Computed values

With PBEsol, we obtain for the Co-Cu compound Co$_5$Cu$_3$ in R$\bar{3}$m, No. 166 (+2.25% equibiaxial strain in (0001)) a V/N of 11.1 Å3/atom.
With EAM (force field), we obtain for the Al-Ni-Cu compound AlNi$_2$Cu$_5$ in C2/m, No. 12 (pressurized to 5 GPa) a V/N of 11.5 Å3/atom.
With PBEsol, we obtain for the Ru-Ag-Rh-Co compound Ru$_4$AgRh$_3$Co$_6$ in Pm, No. 6 a V/N of 12.6 Å3/atom.
With SevenNet-l3i5+D3(BJ) (machine-learned potential), we obtain for La$_2$Nb$_2$SiO$_9$ in C2/m, No. 12 a V/N of 13.1 Å3/atom.
With HSE06, we obtain for BaHfAsPO$_8$ in Cm, No. 8 (+2.4% equibiaxial strain in (100)) a V/N of 16.0 Å3/atom.
Calculations on the Zr-Cr-W compound ZrCrW in P$\bar{4}$m2, No. 115 with PET-OMat-S (machine-learned potential) yield a V/N of 17.0 Å3/atom.
Calculations on B19 TiPt (+1% equibiaxial strain in (100)) with PBEsol yield a V/N of 15.3 Å3/atom. In experiments on unstrained TiPt (Pm-3m), the volume is 16.26 Å³/atom (diffraction).
With MACE-MPA-0 (machine-learned potential), we obtain for tetragonal perovskite strontium stannate (-3.6% [110] uniaxial strain) a V/N of 13.5 Å3/atom. In the lab, unstrained SrSnO3 (Pnma) shows a volume of 13.07 Å³/atom (diffraction).
With r2SCAN+SOC, we obtain for the Hf-Pd-In compound HfPd$_2$In in P4/mmm, No. 123 a V/N of 18.1 Å3/atom.
With r2SCAN+D3(BJ), we obtain for 1T-PtS2 in P-3m1 a V/N of 18.5 Å3/atom. When it is measured, the volume is 18.26 Å³/atom (diffraction).
With r²SCAN, we obtain for BaBe₂ZnB₂O₆F₂ in #147 a V/N of 10.1 Å3/atom.
Calculations on magnesium tin selenide (MgSn$_2$Se$_3$) in C2/m, No. 12 (atomic ordering with C2/m symmetry) with HSE06 yield a V/N of 25.2 Å3/atom.
With r²SCAN, we obtain for ScAu in Pm-3m a V/N of 19.4 Å3/atom. In experiments on ScAu (Pm-3m), the volume is 19.14 Å³/atom (diffraction).
Calculations on Hf3Zr2TiPd6 in Cmm2 with HSE06 yield a V/N of 18.0 Å3/atom.
With PBEsol, we obtain for europium copper arsenide (EuCuAs) in P4/nmm, No. 129 a V/N of 19.5 Å3/atom.
With PBEsol, we obtain for InGaNAs in Pm, No. 6 a V/N of 18.7 Å3/atom.